Simulation summary

NaCuMnTeSe (space group P3m1) was studied in PBEsol, where its volume equals 22 Å³ per atom. Within HSE06, CaPtO3 (space group #182) is found to have a calculated VBM–CBM gap of 3.9 eV. ZrTaMo2S8 (space group Pmm2) was studied in GFN1-xTB (tight binding) (remark: doubtful: it relaxed to a cell whose proportions differ from the given one's by over 8%), where its density of states N(E) averaged over approximately EF ± 0.4 eV equals 0.592 states/eV per atom. Within SCAN, BaPd2Sb2 (space group I4/mmm) (+1.2% uniaxial strain along [100]) is found to have a calculated VBM–CBM gap of 0.0 eV. Within HSE06, VWO4 (space group #26) is found to have a density of states N(E) averaged over approximately EF ± 0.4 eV of 0.098 states/eV per atom, a spin polarisation in the vicinity of the Fermi level of 1.07 % and a maximum local spin moment of 1.585 μ_B. In experiments on UPS (P4/nmm), the ordered moment is 1.6 μB (ZrSiS type, for U). UPS (space group #129) was studied in WC, where its density of states N(E) averaged over approximately EF ± 0.2 eV equals 1.613 states/eV per atom, its spin polarisation in the vicinity of the Fermi level equals 69.63 % and its maximum local spin moment equals 1.739 μ_B. MnRuBr6 (space group #12) ((010) in-plane biaxial strain of -2.4%) was studied in LDA, where its net magnetization equals 0.7 μ_B/atom. Experimentally, unstrained GaP0.6As0.4 (alloy, F-43m) has a band gap of 2.1 eV (300 K). Within rSCAN, ordered GaP0.6As0.4 (space group #5) ((010) in-plane biaxial strain of -1%) is found to have a calculated VBM–CBM gap of 1.7 eV. Mn5Te4 (space group #87) (ferromagnetic) was studied in r²SCAN, where its density of states N(E) averaged over approximately EF ± 0.2 eV equals 0.392 states/eV per atom, its spin polarisation in the vicinity of the Fermi level equals -53.78 % and its maximum local spin moment equals 4.275 μ_B. MgCd2Se3 (space group #156) (fixed MgCd2S3 cell) was studied in PBEsol+D3, where its mh* (harmonic average over directions) equals 0.299 m_e. Pb2HfNbO6 (space group #225) was studied in SevenNet-l3i5 (machine-learned potential), where its volume equals 14 Å³ per atom. Measurements on Gd2O2S (P-3m1) find an ordered moment of 6.78 μB (powder, for Gd, 1.8 K, magnetisation plateau above 12 T). Within PBEsol, hexagonal GOS (space group #164) is found to have a maximum local spin moment of 6.777 μ_B. As measured, unstrained MgSiO3 (enstatite) has a refractive index of 1.66 (at 589 nm, single listed value). Within HSE06+BSE, MgSiO3 post-perovskite (space group Cmcm) (-1.2% uniaxial strain along [100]) is found to have a binding energy Eb of the lowest-energy direct exciton of 0.511 eV, an energy of the lowest optically active exciton of 6.700 eV and a refractive index n at 589 nm with electron-hole interaction of 1.806. ordered HgSe0.125Te0.875 (space group #25) ((001) in-plane biaxial strain of -2.4%) was studied in r²SCAN, where its unit cell dimension a equals 4.512 angstrom, its b equals 9.031 angstrom, its cell length c equals 13.46 angstrom, its theoretical density equals 7.802 g/cm^3, its avg. NN distance rNN equals 2.794 angstrom and its smallest first-neighbour distance of tellurium equals 2.809 angstrom. Within PBEsol, tantalum diarsenide (space group #12) ((001) in-plane biaxial strain of +1%) is found to have a calculated VBM–CBM gap of 0.0 eV. Co3AgCu4 (space group Pmm2) was studied in HSE06, where its density of states N(E) averaged over approximately EF ± 0.2 eV equals 0.245 states/eV per atom, its spin polarisation in the vicinity of the Fermi level equals -14.56 % and its maximum local spin moment equals 2.084 μ_B. Within PBEsol, MnPt4Ni3 (space group #139) (remark: doubtful) is found to have a net magnetization of 0.7 μ_B/atom. Within r²SCAN, Zr3Zn4Si2 (space group #189) is found to have a density of states N(E) averaged over approximately EF ± 0.2 eV of 0.641 states/eV per atom, a Voigt–Reuss–Hill shear modulus of 47.59 GPa, a modulus of elasticity (Hill average) of 126.8 GPa, a second-order elastic constant C11 of 153.2 GPa, a second-order elastic constant C12 of 100.5 GPa and a second-order elastic constant C13 of 113.6 GPa. Within r²SCAN, Ti2VPtN (space group #123) (-1.5% equibiaxial strain in (110), other strain components zero) is found to have a density of states N(E) averaged over approximately EF ± 0.2 eV of 0.541 states/eV per atom, a strain-induced change in total energy of 11.03 meV/atom and an average in-plane normal stress (+ tensile, − compressive) of -9.137 GPa. Within HSE06, KLi2IrH6 (space group #164) is found to have a theoretical density of 3.115 g/cm^3, an avg. NN distance rNN of 1.816 angstrom, a unit cell dimension a of 4.840 angstrom, a cell length c of 6.601 angstrom and an average of the 6 shortest interatomic distances from the K site of 2.653 angstrom. Ga2GeS5 (space group #63) was studied in r²SCAN, where its average electron effective mass equals 0.67 m_e. Within HSE06, pyrite platinum pernitride is found to have a volume of 9 Å³ per atom. Within HSE06+D3, HgGaCl4 (space group P-1) (at 1 GPa) is found to have a longest Ga bond length in the first coordination shell of 2.254 angstrom. SnSi5Ge6 (space group #21) was studied in PET-OMat-S (machine-learned potential), where its K0 equals 66 GPa. Within HSE06, Pb2SnMg2Se5 (space group #107) is found to have a calculated minimum direct band gap of 1.005 eV. Within r²SCAN, Pd2CdIn5 (space group #38) (under an applied pressure of 1 GPa) is found to have a density of states N(E) averaged over approximately EF ± 0.2 eV of 0.316 states/eV per atom. beta-RbCrCl3 (space group #12) was studied in HSE06, where its maximum local spin moment equals 3.716 μ_B. Within r²SCAN, Ta2GaSe2 (space group R-3m) is found to have a calculated VBM–CBM gap of 0.0 eV. Within rev-vdW-DF2, HfSnS3Se (space group #8) (-2.4% [010] uniaxial strain, lateral dimensions fixed) is found to have a density of states N(E) averaged over approximately EF ± 0.2 eV of 0.154 states/eV per atom, a strain-induced change in total energy of 4.870 meV/atom and a uniaxial normal stress (compression negative) of -2.853 GPa. SeOH2 (space group #29) was studied in r2SCAN+D3(BJ), where its formation energy per atom equals -0.4 eV atom⁻¹. Within PET-OMAD-S (machine-learned potential), dimolybdenum phosphide (space group #140) is found to have a volume of 14 Å³ per atom. CrAu4Mg3 (space group #139) was studied in r²SCAN (remark: not the ground state), where its formation energy per atom equals -0.5 eV atom⁻¹.